Calculated properties

crystal & space group & system & measured & functional & calculated bandgap energy [eV] \\
\hline
rhombohedral PdCu & R-3m, No. 166 & 6 GPa & PdCu (Pm-3m) at ambient pressure: band gap 0 eV (metallic, no gap) & LDA & 0.00 \\
InAl3AsPSb2 & I212121 & - & - & r2SCAN+rVV10 & 1.36 \\